Formula  Space group  System  Functional  Remark  Result  experiment
BaH4O2Br2  C2/c  neutral H vacancy (site 2 of 2), 36-atom cell  HSE06  -  computed maximum bandgap in the neighbourhood of the Fermi energy 3.118 eV; computed gap between the highest occupied and lowest unoccupied levels 2.547 eV; total magnetic moment per cell 1 μ_B; largest local magnetic moment (spin contribution) 0.307 μ_B  -
trigonal Ag6 In1 Sr2  P3̄m1, No. 164  -  PET-MAD-S 1.6 (machine-learned potential)  -  stiffness matrix element C44 18.95 GPa; Poisson's ratio (Voigt–Reuss–Hill average) 0.393; speed of sound (longitudinal, polycrystalline) 3.075 km/s; transverse acoustic velocity vT in polycrystalline form 1.290 km/s; Debye temperature from elastic constants 152.3 K  -
Ga2AlAsTe2S  Cm  -  r2SCAN  -  crystallographic density Dx 4.628 g/cm³; avg. NN distance rNN 2.396 angstrom; a-axis lattice constant 13.27 angstrom; unit-cell parameter b 4.087 angstrom; cell parameter along the c axis 7.081 angstrom; angle between the a and c axes of the conventional cell 98.84 deg  -
tetragonal Al1 Ca1 Ir2 Nb1  I4̄m2, No. 119  -  SevenNet-0 (machine-learned potential)  -  G_VRH 34.33 GPa; isotropic Young's modulus in the Voigt–Reuss–Hill (VRH) scheme 94.68 GPa; stiffness matrix element C11 153.1 GPa; stiffness matrix element C12 106.6 GPa; stiffness matrix element C13 118.2 GPa; stiffness matrix element C33 200.6 GPa  -
Mg3Zn4O7  C2/m  neutral Zn vacancy (site 1 of 2), 42-atom cell, from the pure elements  r2SCAN  -  energy of formation 5.15 eV  -
monoclinic Al1 In2 Sr2  C2/m, No. 12  (001) facet, film thickness 10.5 Å  MACE-MPA-0 (machine-learned potential)  -  surface formation energy 0.53 J/m²  -
monoclinic As4 Ga3 In3 N2  Cm, No. 8  C_N center, site fraction 1/6  r2SCAN  -  a-axis lattice constant 6.762 angstrom; unit-cell parameter b 11.63 angstrom; cell parameter along the c axis 6.767 angstrom; mean dopant–nearest-neighbour distance 1.970 angstrom; volume change per atom 0.278 %  -
YRh4B4  P42/nmc  Al substituting for B, 1 in 16  rev-vdW-DF2  doubtful: it includes the strain energy of another functional's geometry  substitution energy E_sub -0.17 eV  -
Zn3N2  Ia-3  Se substituting for Zn, 1 in 24  r2SCAN  -  computed maximum bandgap in the neighbourhood of the Fermi energy 0.297 eV; computed gap between the highest occupied and lowest unoccupied levels 0.297 eV  Zn3N2 (cubic anti-bixbyite, Ia-3): optical gap = 1.31 eV (film, optical transmittance and reflectance)
monoclinic Ag1 O2 Pt1  C2/m, No. 12  -  optB86b-vdW  doubtful: it includes the strain energy of another functional's geometry  E_form -0.45 eV/atom  -
tetragonal Pb2 S3 Se1 Sn2  P4mm, No. 99  (110) facet, film thickness 5.9 Å  HISS+SOC  -  ionization energy 5.00 eV  -
trigonal Cd1 Pb5 S6  P3̄m1, No. 164  (101̄0) facet, film thickness 10.7 Å  PET-MAD-S 1.6 (machine-learned potential)  -  surface formation energy 0.43 J/m²  -